Computed values

Task: estimate the DFT-PBE result for the tantalum niobium carbide Ta2NbC3 (P-6) (fixed Ta2NbN3 cell).
Answer: density of states N(E) averaged over approximately EF ± 0.2 eV 0.692 states/eV per atom

Task: estimate the RPBE result for the iridium platinum nickel silicide IrPtNi2Si4 (Pm) (ε_biax = -1.2% in the (100) plane).
Answer: density of states N(E) averaged over approximately EF ± 0.2 eV 0.266 states/eV per atom

Q: What does TPSS give for MoSiC2 (P-4m2) (ε_biax = +2% in the (001) plane)?
A: The density of states N(E) averaged over approximately EF ± 0.2 eV is 0.664 states/eV per atom and the average Fermi velocity is 3.932 10⁵ m/s.

Task: estimate the DFT-PBEsol result for the ruthenium nickel germanide RuNiGe4 (R-3m).
Answer: density of states N(E) averaged over approximately EF ± 0.2 eV 0.487 states/eV per atom

Experimentally, CoPd (alloy, Fm-3m) has an ordered moment of 2 μB (for Co, neutron diffuse scattering).
Task: estimate the DFT-PBEsol result for the Co-Pd compound CoPd (Pm-3m).
Answer: density of states N(E) averaged over approximately EF ± 0.2 eV 1.635 states/eV per atom, average Fermi velocity 2.394 10⁵ m/s, spin polarization ratio near the Fermi energy -88.18 %, maximum atom-resolved spin moment 2.025 μB and energy relative to the P-6m2 phase 103.9 meV atom⁻¹

Task: estimate the DFT (LDA) result for Cd3Pb (R-3m).
Answer: density of states N(E) averaged over approximately EF ± 0.2 eV 0.382 states/eV per atom and average Fermi velocity 9.835 10⁵ m/s

Task: estimate the DFT-PBE result for InHf2C MAX phase (+2.4% strain applied along the [1-100] axis).
Answer: density of states N(E) averaged over approximately EF ± 0.2 eV 0.251 states/eV per atom, E(ε) − E(0) 7.796 meV atom⁻¹ and uniaxial stress (tension positive) 5.701 GPa

Q: What does PW91 give for AgGaOS (Pmm2)?
A: The density of states N(E) averaged over approximately EF ± 0.2 eV is 0.126 states/eV per atom.